Simulation summary

RPA, on RPBE's structures gives an AlZnAg(011̄1) slab [#156] a CO adsorption energy (RPA) of 0.06 eV.
r2SCAN predicts that a Ni₂Co₃Y(303̄1) slab [#191] has an electron work function of 3.90 eV.
r2SCAN predicts that Ag₃PS₄ [#31] has a theoretical VBM–CBM gap of 1.51 eV. Measurements on it find a band gap of 2.43 eV (powder, diffuse reflectance).
r2SCAN predicts that In₂Au₄La [#139] has a K0 of 103 GPa.
HSE06 gives Cu2CdSiSe4 [Pmn21] an atomic volume of 22.8 Å³/atom.
r2SCAN predicts that Fe5B2P [I4/mcm] has an atomic volume of 9.7 Å³/atom. Measurements on Fe5B2P (I4/mcm) find a volume of 9.70 Å³/atom (diffraction).
r2SCAN predicts that CrAg₂F₈ [#2] has an atomic volume of 12.7 Å³/atom.
HSE06+D3 predicts that Sn₃S₄ [#12] has an atomic volume of 23.1 Å³/atom.